We ran DFT (PBEsol) on Ni2MnIn (P42/mmc) and found that its net magnetic moment is 1.10 μB/atom. In experiments on Ni2MnIn (Fm-3m), the saturation moment per atom is 1.1 μB (powder, ground-state spontaneous magnetisation).
When Mn3IrN (P-4m2) (-0.8% uniaxial strain along [100]) is calculated with DFT (PBE), the net magnetic moment is 0.00 μB/atom.
When AlAuNd (P63/mmc, No. 194) is calculated with r²SCAN+D3(BJ), the net magnetic moment is 1.17 μB/atom.
When magnetite (Fe3O4) (Fd-3m) (+1.6% biaxial strain in the (001) plane, other dimensions held) is calculated with DFT (PBEsol), the net magnetic moment is 0.57 μB/atom. In experiments on unstrained Fe3O4 (Fd-3m), the saturation moment per atom is 0.6 μB (0 K).
We ran r2SCAN meta-GGA on SrMnO3 (P63/mmc) (spins alternating (0001) planes) and found that its net magnetic moment is 0.00 μB/atom.
When In2MoCsF6 (Fm-3m, No. 225) is calculated with DFT (PBE), the net magnetic moment is 0.30 μB/atom.
We ran DFT (PBE) on Al2Fe3Ba3 (P63/mmc, No. 194) and found that its net magnetic moment is 0.00 μB/atom.
When layered perovskite distrontium ruthenate (+1.5% shear strain between [100] and [001]) is calculated with DFT (PBE), the net magnetic moment is 0.04 μB/atom.
When Fe2LuO4 (C2/m, No. 12) is calculated with r2SCAN meta-GGA, the net magnetic moment is 0.00 μB/atom. In experiments on Fe2LuO4 (charge-ordered layered rhombohedral-derived, R-3m), the saturation moment per atom is 0.4143 μB (magnetisation).
When Sc2BiTiO6 (R3, No. 146) is calculated with DFT (PBEsol), the net magnetic moment is 0.09 μB/atom.
We ran r2SCAN meta-GGA on Na2MnF6 (P-3m1) and found that its net magnetic moment is 0.33 μB/atom.
We ran LDA+U on paraelectric hexagonal yttrium manganite (P63/mmc, No. 194) (+2% biaxial strain in the (10-10) plane) and found that its net magnetic moment is 0.80 μB/atom. Measurements on YMnO3 (hexagonal, P63cm) find a saturation moment per atom of 0.04 μB (in a saturating field, average per Mn over oxygen-deficient strained film on Al2O3 with coexisting ferromagnetic and antiferromagnetic regions, SQUID magnetometry).
We ran r2SCAN meta-GGA on FeCoMn4O8 (F-43m) and found that its net magnetic moment is 0.64 μB/atom.
When NbRuPb2O6 (P4/mcc, No. 124) is calculated with DFT (PBE), the net magnetic moment is 0.08 μB/atom.
When Fe6GdSi6 (P6/mmm, No. 191) is calculated with PBE+U, the net magnetic moment is 0.00 μB/atom.
We ran DFT (PBE) on MnMg7As4 (P-42m, No. 111) and found that its net magnetic moment is 0.26 μB/atom.
When CdMnTe2 (R3m, No. 160) (spins ferromagnetic) is calculated with mBJ, the net magnetic moment is 1.25 μB/atom.
We ran DFT (PBE) on FeGeSi (Ima2, No. 46) (+5.4% shear strain between [001] and [100]) and found that its net magnetic moment is 0.35 μB/atom.
When AlFe2Mn (I4/mmm, No. 139) is calculated with rVV10, the net magnetic moment is 0.00 μB/atom. In experiments on AlFe2Mn (Fm-3m), the saturation moment per atom is 0.33 μB (spontaneous magnetisation).
When Ni5PtFe2Mn2 (P4mm, No. 99) (+1% uniaxial strain along [001], other dimensions held) is calculated with DFT (PBEsol), the net magnetic moment is 1.60 μB/atom.
When VScBaO4 (Cmcm, No. 63) is calculated with r2SCAN meta-GGA, the net magnetic moment is 0.00 μB/atom.
When Cr2NbHf2N5 (R3m, No. 160) is calculated with DFT (PBE), the net magnetic moment is 0.44 μB/atom.
When FeNi3 (R-3m, No. 166) (-2.4% uniaxial strain along [0001]) is calculated with DFT (PBEsol), the net magnetic moment is 1.09 μB/atom. In experiments on unstrained FeNi3 (Cu3Au type, Pm-3m), the saturation moment per atom is 1.2 μB (ordered, approximate).
We ran r2SCAN meta-GGA on K2MnCoF6 (P4/mmm) (remark: not the ground state) and found that its net magnetic moment is 0.78 μB/atom.